Crystal; Symmetry; Case; Functional; Remark; Result; experiment
PdV3; Cmmm, #65; -; SCAN+rVV10; -; "electronic DOS in a window of about ±0.2 eV centered on the Fermi energy 1.025 states/eV per atom; average Fermi velocity 3.198 10⁵ m/s"; -
HfIN; P4/nmm, #129; -; rVV10; without LO-TO splitting; highest Γ-point phonon frequency 667 1/cm; -
antifluorite Mg2Si; -; -; PBEsol+D3(BJ); without LO-TO splitting; highest Γ-point phonon frequency 304 1/cm; highest zone-centre phonon = 266.9 cm⁻¹ (300 K, infrared-active TO mode)
CuSiSn2Sr; I4mm, #107; in the SrPtSn2Si lattice; r²SCAN; -; lowest optical phonon frequency at Γ (imaginary shown as negative) 82.19 1/cm; -
Ge2La2Se; R-3m, #166; P = 4 GPa; r²SCAN; -; "a-axis length 4.281 Å; unit cell dimension c 23.35 Å; ρ_calc 6.747 g/cm^3; nearest-neighbor distance averaged over all atoms 2.842 Å; shortest bond length from Se to its first coordination sphere 3.080 Å; longest Se–neighbour distance in the first coordination sphere 3.080 Å"; -
AsCa2MgN; P4/mmm, #123; -; PBEsol; without LO-TO splitting; highest Γ-point phonon frequency 546 1/cm; -
AlIn5P6; Pmm2, #25; -; HSE06; -; calculated energy band gap 1.70 eV; -
Ge3PbSi; Imm2, #44; -; r²SCAN; without LO-TO splitting; highest Γ-point phonon frequency 420 1/cm; -
C3Si3Sn2; Pm, #6; -; HSE06; -; K_0 100 GPa; -
As2Ca4MgP2Zn; Cm, #8; -; PBEsol; -; K_0 53 GPa; -
AlClSe; P-1, #2; -; MACE-MPA-0+D3(BJ) (machine-learned potential); -; cell volume per atom 26.4 Å³/atom; -
BaAgGa3; I4mm; -; r²SCAN; -; lowest optical phonon frequency at Γ (imaginary shown as negative) 65.78 1/cm; -
KVCl3; P63/mmc; -; HSE06; not the ground state; maximum local spin moment 2.634 μ_B; -
BaMoO4; P2_1/m, #11; -; PBEsol; -; static dielectric constant ε_0 10.5; BaMoO4 (I41/a): static permittivity = 9.84 (microwave dielectric measurement)
O6PbSc2Ti; R3, #146; +3.6% biaxial strain parallel to (0001); r²SCAN; -; static dielectric constant ε_0 40.5; -
KNaCaSn; F-43m; -; PET-OMat-S (machine-learned potential); without LO-TO splitting; highest Γ-point phonon frequency 146 1/cm; -
Si3Sn; R-3m, #166; +1.5% biaxial strain parallel to (0001); SCAN+rVV10; -; calculated minimum direct band gap 0.418 eV; -
Se3Te4Zn7; R3m, #160; -; PET-MAD-S 1.6 (machine-learned potential); -; "G_H 26.56 GPa; Young's modulus (Voigt–Reuss–Hill average) 68.00 GPa; elastic tensor component C11 91.41 GPa; elastic tensor component C12 33.23 GPa; elastic tensor component C13 28.50 GPa; elastic tensor component C33 100.8 GPa"; -
Mg3O4Zn; C2/m, #12; -; TM; -; ΔH_f -2.49 eV atom⁻¹; -
Al2Cl2SSe; P-1, #2; -; rVV10; -; "directionally averaged hole effective mass (harmonic mean) 1.224 m_0; G_H 10.44 GPa; Young's modulus (Voigt–Reuss–Hill average) 26.59 GPa; max. Γ phonon freq. (computed cell) 537.6 1/cm; ΔE_mix vs. C2/m AlSCl and C2/m AlSeCl 0.952 meV per atom; VRH Poisson's ratio 0.273"; -
CsTaN2; I-42d; -; DD-r2SCANH; -; calculated energy band gap 3.49 eV; CsTaN2 (Fd-3m): band gap = 2.2 eV (powder, diffuse reflectance)
C4HfNbSi2; P3m1, #156; -; PBEsol; -; "elastic tensor component C33 366.7 GPa; elastic tensor component C44 22.16 GPa; VRH Poisson's ratio 0.364"; -
Ag3BiO6Tl2; C2/m, #12; +0.8% biaxial strain parallel to (100); HSE06; -; "a-axis length 6.047 Å; unit cell dimension b 10.60 Å; unit cell dimension c 6.721 Å; ρ_calc 8.444 g/cm^3; nearest-neighbor distance averaged over all atoms 2.136 Å; shortest bond length from Tl to its first coordination sphere 2.278 Å"; -
Br2ILa; R-3m, #166; -; PET-OMAD-S+D3(BJ) (machine-learned potential); -; ΔH_f -1.70 eV atom⁻¹; -